Calculated properties

Q: What does LDA give for Ge₂As₂STe₄ (R3m) ((0001) plane strained biaxially by +1%)?
A: The atomic volume is 25.6 Å³/atom.

Task: estimate the SevenNet-l3i5 (machine-learned potential) result for Hf₈C₅ (hafnium carbide) (R-3m).
Answer: atomic volume 15.5 Å³/atom

Q: What does GGA-PBE give for ordered Hf₀.₇₅Ti₀.₂₅N (R-3m)?
A: The atomic volume is 11.2 Å³/atom.

Task: estimate the GGA-PBEsol result for ordered W₀.₅Mo₀.₅N (Cc).
Answer: atomic volume 9.9 Å³/atom

Q: What does MACE-MPA-0 (machine-learned potential) give for Sc₃TaO₇ (scandium tantalum oxide) (C222₁)?
A: The atomic volume is 12.0 Å³/atom.

Task: estimate the GGA-PBEsol result for ThOs₂B₂ (thorium osmium boride) (Fddd) ((010) plane strained biaxially by +1%).
Answer: atomic volume 15.1 Å³/atom

Q: What does GGA-PBEsol give for Pb₃S₂Se (I4/mmm) (uniaxial strain ε = +0.5% along [001])?
A: The atomic volume is 26.7 Å³/atom.

Q: What does LAK give for W₂MoHfSi₅ (tungsten molybdenum hafnium silicide) (Cm)?
A: The atomic volume is 14.8 Å³/atom.

Q: What does MACE-MPA-0 (machine-learned potential) give for Sr₂ZrSnO₆ (strontium zirconium tin oxide) (I4/m) ((100) plane strained biaxially by +1.5%)?
A: The atomic volume is 14.3 Å³/atom.

Q: What does Stillinger-Weber (force field) give for ordered Cd₀.₂₅Zn₀.₇₅Se₀.₅Te₀.₅ (Pm) (external pressure of 1.5 GPa)?
A: The atomic volume is 26.1 Å³/atom.

Task: estimate the GGA-PBE result for the Fe-Co-Pt-Ni compound Fe₂Co₂PtNi₇ (Pmm2).
Answer: atomic volume 11.5 Å³/atom

Q: What does PET-OMat-S (machine-learned potential) give for Sr₃HfMn₂O₉ (strontium hafnium manganese oxide) (P4mm) ((001) plane strained biaxially by -2.25%)?
A: The atomic volume is 12.3 Å³/atom.

Q: What does LDA give for xenotime yttrium phosphate?
A: The atomic volume is 11.5 Å³/atom.
Experiment gives YPO4 (I41/amd) a volume of 11.90 Å³/atom (diffraction).

Task: estimate the PET-OMat-S (machine-learned potential) result for Zr₂HfO₆ (zirconium hafnium oxide) (I4/mmm) (external pressure of 6 GPa).
Answer: atomic volume 10.8 Å³/atom

Task: estimate the GGA-PBE result for Cd₂SbBr (R-3m).
Answer: atomic volume 29.2 Å³/atom

Task: estimate the r²SCAN result for TaNSe (P21/c) (+0.8% uniaxial strain along [010]).
Answer: atomic volume 14.7 Å³/atom

Q: What does GGA-PBE give for mercuric sulfate (HgSO₄) (F-43m)?
A: The atomic volume is 25.6 Å³/atom.
In the lab, HgSO4 (Pmn21) shows a volume of 12.65 Å³/atom (diffraction).

Task: estimate the r²SCAN result for Hf₃Nb₂N₅ (hafnium niobium nitride) (R-3m) (external pressure of 12 GPa).
Answer: atomic volume 10.8 Å³/atom

Task: estimate the PET-OMat-S+D3(BJ) (machine-learned potential) result for yttrium niobate (YNbO₄) (P-4m2) (external pressure of 12 GPa).
Answer: atomic volume 10.9 Å³/atom
Experiment gives YNbO4 (C2/c) at ambient pressure a volume of 12.22 Å³/atom (diffraction).

Task: estimate the r²SCAN result for B₂NP (P3m1) (uniaxial strain ε = +1% along [0001]).
Answer: atomic volume 8.9 Å³/atom

Q: What does LDA give for NaAg₂PS₄ (P-42₁m)?
A: The atomic volume is 21.3 Å³/atom.

Q: What does GGA-PBEsol give for Ga₄AsN₃ (Cm)?
A: The atomic volume is 13.8 Å³/atom.

Q: What does GGA-PBE give for VCuO2 (P63/mmc) (at 3 GPa)?
A: The atomic volume is 11.0 Å³/atom.

Q: What does GFN1-xTB (tight binding) give for ordered PbS₀.₂Te₀.₈ (I4/mmm)?
A: The atomic volume is 28.8 Å³/atom.

Task: estimate the LDA result for silver orthoborate (Ag₃BO₃) (R32) (uniaxial strain ε = +2.4% along [0001]).
Answer: atomic volume 12.6 Å³/atom
When unstrained Ag3BO3 (R32) is measured, the volume is 13.59 Å³/atom (diffraction).

Q: What does GGA-PBEsol give for ordered Mg₀.₂₅Zn₀.₇₅O (P3m1) ((0001) plane strained biaxially by +1%)?
A: The atomic volume is 12.0 Å³/atom.

Task: estimate the PBE+U result for SrCoSiO₄ (Pnma).
Answer: atomic volume 13.7 Å³/atom

Task: estimate the PET-OMat-S (machine-learned potential) result for rhombohedral germanium selenide.
Answer: atomic volume 23.9 Å³/atom
When GeSe (Pnma) is measured, the volume is 22.57 Å³/atom (diffraction).

Q: What does PET-OMat-S (machine-learned potential) give for TaRuC₂ (tantalum ruthenium carbide) (P-6m2) (external pressure of 3 GPa)?
A: The atomic volume is 10.4 Å³/atom.

Task: estimate the PBE+U result for Rb₂MgCoF₆ (rubidium magnesium cobalt fluoride) (P4/mmm).
Answer: atomic volume 14.3 Å³/atom

Task: estimate the LDA result for WMoS2Se2 (Cm) (-1% biaxial strain in the (100) plane).
Answer: atomic volume 18.2 Å³/atom

Q: What does MACE-MPA-0 (machine-learned potential) give for InGaScAlO6 (Cm) (+1.5% biaxial strain in the (001) plane)?
A: The atomic volume is 12.4 Å³/atom.